| Formula | Symmetry | System | Functional | Remark | Result | expt. |
|---|---|---|---|---|---|---|
| tetragonal SrFeRhP<sub>2</sub> | I-4m2 | - | MACE-MPA-0 (machine-learned potential) | - | bulk modulus B 83 GPa | - |
| monoclinic Pb<sub>2</sub>Ca<sub>2</sub>IBr<sub>7</sub> | Cm | - | r2SCAN+D3(BJ) | - | mean atomic volume 35 Å^3/atom | - |
| tetragonal Rh<sub>2</sub>IrAl<sub>3</sub> | P4/mmm | - | LAK | - | mean atomic volume 14 Å^3/atom | - |
| Ga2BN2P | Imm2 | - | WC | - | computed electronic band gap 1.2 eV | - |
| cubic K<sub>2</sub>YO<sub>6</sub>I | Fm-3m | +2% biaxial strain in the (001) plane | rVV10 | - | mean atomic volume 15 Å^3/atom | - |
| rhombohedral Mg<sub>2</sub>In<sub>3</sub>GaO<sub>8</sub> | R-3m | -3.6% biaxial strain in the (11-20) plane | hybrid DFT (HSE06) | - | computed electronic band gap 3.8 eV | - |
| Rb2LiBi | Cmcm | +2% biaxial strain in the (001) plane | r2SCAN+SOC | - | total energy per atom referenced to zero strain 2.297 meV per atom; avg. in-plane stress (+ = tension) 0.427 GPa | - |
| orthorhombic BaPtAs<sub>2</sub> | Cmcm | - | DFT (PBEsol) | - | minimum optical phonon frequency ω<sub>min</sub> at the Γ point (imaginary modes negative) 64.92 1/cm | - |
| Cu3VS3Se | R3m | - | DFT (r2SCAN) | - | computed E<sub>g</sub> (direct) 1.474 eV | - |
| tetragonal PdPt<sub>2</sub>Cu | P4/mmm | - | PET-OMat-S (machine-learned potential) | - | mean atomic volume 15 Å^3/atom | - |
| delafossite silver aluminium oxide | R-3m | -1% biaxial strain in the (0001) plane | DFT (r2SCAN) | - | lattice constant a 2.851 Å; c 18.43 Å; mass density 6.409 g/cm^3; mean distance to the closest neighbouring atom 1.957 Å; smallest first-neighbour distance of oxygen 1.906 Å; first-shell O bond distance (max.) 2.110 Å | unstrained AgAlO2 (R-3m): a = 2.89, c = 18.27 Å |
| aluminium antimonide | - | -2% uniaxial strain along [111] | PET-OMat-S (machine-learned potential) | - | total energy per atom referenced to zero strain 3.341 meV per atom; uniaxial stress σ (positive in tension) -1.772 GPa | - |
| tetragonal Sr<sub>2</sub>Ir<sub>2</sub>CdSi | P4mm | - | optB88-vdW | - | average DOS within approximately ±0.4 eV of the Fermi level 0.309 states/eV per atom | - |
| cubic FrCdCl<sub>3</sub> | Pm-3m | - | DFT (PBEsol) | - | computed electronic band gap 1.6 eV | - |
| chalcopyrite silver aluminum disulfide | - | - | hybrid DFT (HSE06) | - | computed electronic band gap 2.8 eV | band gap = 3.13 eV (chalcopyrite) |
| ZrGe | Cmcm | +1.5% biaxial strain in the (001) plane | DFT (r2SCAN) | - | mean atomic volume 19 Å^3/atom | - |
| cubic MgHfIrAl | F-43m | - | DFT (r2SCAN) | - | formation energy -0.7 eV per atom | - |
| trigonal barium metatantalate | P-31m | - | DFT (LDA) | doubtful | electron band mass 1.95 mₑ | - |
| hexagonal TiNiCuAl | P6<sub>3</sub>mc | - | DFT (PBEsol) | - | bulk modulus B 158 GPa | - |
| MgAl2Se4 | R-3m | - | rev-vdW-DF2 | - | mean atomic volume 24 Å^3/atom | - |
| L12 Fe<sub>3</sub>Pt | - | -3% biaxial strain in the (111) plane | DFT (r2SCAN) | - | mean atomic volume 13 Å^3/atom | unstrained Fe3Pt (Pm-3m): volume = 14.49 Å³/atom (diffraction) |
| triclinic AgBi<sub>3</sub>Se<sub>6</sub> | P-1 | - | DFT (PBEsol) | - | mean atomic volume 27 Å^3/atom | - |
| rhombohedral SnGe<sub>2</sub>Si<sub>2</sub> | R3m | - | PET-OMAD-S (machine-learned potential) | without LO-TO splitting | highest Γ-point phonon frequency 379 1/cm | - |
| rhombohedral Be<sub>2</sub>Cd<sub>3</sub>S<sub>3</sub>Se<sub>2</sub> | R3m | - | DFT (r2SCAN) | - | mass density 4.593 g/cm^3; mean distance to the closest neighbouring atom 2.349 Å; lattice constant a 3.907 Å; c 49.99 Å; avg. NN distance at the Be site (4 neighbors) 2.285 Å | - |
| tetragonal Ir<sub>3</sub>In<sub>2</sub>Al | P4/mmm | +3.6% biaxial strain in the (001) plane | hybrid DFT (HSE06) | without LO-TO splitting | highest Γ-point phonon frequency 351 1/cm | - |
| WMoRu5Rh | Amm2 | - | SevenNet-0 (machine-learned potential) | - | formation energy -0.2 eV per atom | - |
| rhombohedral magnesium zirconium trioxide | R-3 | on the lattice of MgTiO3 | WC | - | computed E<sub>g</sub> (direct) 4.534 eV | - |
| Na2LiInBr2Cl4 | P1 | - | DFT (LDA) | - | formation energy -1.8 eV per atom | - |
| monoclinic bismuth orthoniobate | C2/c | - | DFT (r2SCAN) | - | lattice constant a 7.176 Å; lattice constant b 11.26 Å; c 5.111 Å; mass density 7.687 g/cm^3; mean distance to the closest neighbouring atom 1.974 Å; β (conventional cell) 130.1 deg | BiNbO4 (phase not stated): density = 7.297 g/cm³ (from XRD lattice parameters) |
| cubic CaMg<sub>3</sub>Te<sub>4</sub> | P-43m | - | DFT (PBEsol) | - | static dielectric constant ε<sub>0</sub> 8 | - |
| In3GaAs4 | P-4m2 | +0.75% biaxial strain in the (110) plane | PET-OMAD-S (machine-learned potential) | - | minimum optical phonon frequency ω<sub>min</sub> at the Γ point (imaginary modes negative) 45.65 1/cm | - |
| orthorhombic Rb<sub>2</sub>Ga<sub>2</sub>SiGe | Amm2 | - | hybrid DFT (HSE06) | - | mean atomic volume 30 Å^3/atom | - |